Task: estimate the HSE06@PBE result for KH3F4 (space group R-3c) (under uniaxial strain of +4.5% in the [1-100] direction).
Answer: theoretical bandgap energy 9.6 eV

Task: estimate the GW (G₀W₀@PBE) result for Tl3AsSe2S (space group Cm) (under uniaxial strain of +1.6% in the [001] direction).
Answer: theoretical bandgap energy 1.5 eV

Q: What does GGA-PBE give for GeSi2N4 (space group Pm) (-1.5% isotropic strain within the (100) plane)?
A: The theoretical bandgap energy is 3.7 eV.

Q: What does HSE give for GaSb3SeTe5 (space group Pm) (remark: doubtful: the cells may differ in a second way, such as a distortion that only some of them made, so their differences needn't come from the stated change)?
A: The theoretical bandgap energy is 0.0 eV.

Q: What does GLLB-SC give for a sheet of WSeTe?
A: The theoretical bandgap energy is 1.9 eV.

Task: estimate the GW (G₀W₀@PBE) result for InGaP2 (space group P3m1) (+3% uniaxial strain along [11-20], other dimensions held).
Answer: theoretical bandgap energy 1.1 eV
As measured, unstrained Ga0.5In0.5P (alloy, F-43m) has a band gap of 1.9 eV (298 K, direct, random alloy (disordered Ga/In)).

Q: What does GGA-PBEsol give for perovskite CsCaF3 (shear strain of +2.25% between the [110] and [001] directions)?
A: The theoretical bandgap energy is 7.0 eV.

Q: What does GGA-PBEsol give for K2PbF4 (space group I4/mmm)?
A: The theoretical bandgap energy is 3.3 eV.

Task: estimate the GFN1-xTB (tight binding) result for a 2D form of MoSSe (under an in-plane biaxial strain of +2%).
Answer: theoretical bandgap energy 0.9 eV

Q: What does BLYP give for MgSnN2 (space group P3m1)?
A: The theoretical bandgap energy is 0.0 eV.
Experimentally, MgSnN2 (alloy, Fm-3m) has a band gap of 2.3 eV.

Q: What does PBE0@PBE give for HfSi5N8 (space group I-4)?
A: The theoretical bandgap energy is 5.5 eV.

Q: What does r²SCAN0 give for 1T-HfSe2?
A: The theoretical bandgap energy is 1.8 eV.
In experiments on it, the band gap is 1.1 eV.

Task: estimate the r²SCAN result for Zn3SiS (space group P3m1).
Answer: theoretical bandgap energy 0.0 eV

Task: estimate the HSEsol result for cubic ZnS.
Answer: theoretical bandgap energy 3.2 eV
Experimentally, it has a band gap of 3.6 eV (sphalerite).

Task: estimate the PBE+D3(BJ) result for CuInPCl (space group I212121).
Answer: theoretical bandgap energy 0.3 eV

Task: estimate the rev-vdW-DF2 result for CaZnGeBi2 (space group P-6m2).
Answer: theoretical bandgap energy 0.0 eV

Q: What does GGA-PBEsol give for LiBPbO4 (space group I-4) (lattice fixed to that of LiBGeO4)?
A: The theoretical bandgap energy is 1.7 eV.

Task: estimate the GW (G₀W₀@PBE) result for wurtzite ZnTe (under 4 GPa pressure).
Answer: theoretical bandgap energy 2.5 eV
In experiments on ZnTe (P63mc), the band gap is 2.3 eV (nanostructure, micro-photoluminescence of single nanowires at room temperature).

Q: What does rev-vdW-DF2 give for Sn2Si6C5Ge3 (space group P3m1)?
A: The theoretical bandgap energy is 0.0 eV.

Task: estimate the PBE0@PBE result for InAlSe2 (space group Cm) (+2% uniaxial strain along [100]).
Answer: theoretical bandgap energy 2.1 eV

Task: estimate the HSE06@PBE result for MgZnSn2O6 (space group Pm) (+0.5% uniaxial strain along [010]).
Answer: theoretical bandgap energy 2.1 eV

Q: What does revPBE give for ScAgO3 (space group P63cm)?
A: The theoretical bandgap energy is 0.0 eV.

Q: What does r²SCAN give for Co9S8 (space group Fm-3m)?
A: The theoretical bandgap energy is 0.0 eV.
Measurements on it find a band gap of 0 eV (metallic, no gap).

Task: estimate the GGA-PBEsol result for LiInHf2O6 (space group R3) (under uniaxial strain of +2% in the [0001] direction).
Answer: theoretical bandgap energy 3.9 eV

Task: estimate the r²SCAN+rVV10 result for TiSi (space group Cmmm) (under uniaxial strain of -1% in the [001] direction).
Answer: theoretical bandgap energy 0.0 eV
When unstrained TiSi (Pnma) is measured, the band gap is 0 eV (metallic, no gap).

Task: estimate the PBE+D3(BJ) result for beta-GaS (space group P63/mmc).
Answer: theoretical bandgap energy 1.6 eV
In the lab, it shows a band gap of 2.53 eV.

Q: What does mBJ give for SnSiO4 (space group P2) (under uniaxial strain of +1% in the [010] direction)?
A: The theoretical bandgap energy is 4.3 eV.

Q: What does HSE06@PBE give for molybdomenite (PbSeO3) (+1.6% biaxial strain parallel to (001), zero out-of-plane strain)?
A: The theoretical bandgap energy is 3.8 eV.
As measured, unstrained PbSeO3 (P21/m) has a band gap of 3.17 eV.

Q: What does GGA-PBE give for ScIn2GaN4 (space group Cmmm) (+2.4% biaxial strain in the (001) plane, other dimensions held)?
A: The theoretical bandgap energy is 0.1 eV.

Task: estimate the HSE06@PBE result for Al2AsSb (space group R3m).
Answer: theoretical bandgap energy 1.0 eV

Q: What does DFT-LDA give for ZrAl3-type Pd3In (I4/mmm (form 1) before relaxation)?
A: The theoretical bandgap energy is 0.0 eV.

Task: estimate the r²SCANh result for HfO2 (space group P42/nmc).
Answer: theoretical bandgap energy 6.1 eV
As measured, HfO2 (amorphous) has a band gap of 5.7 eV (electron energy loss spectroscopy).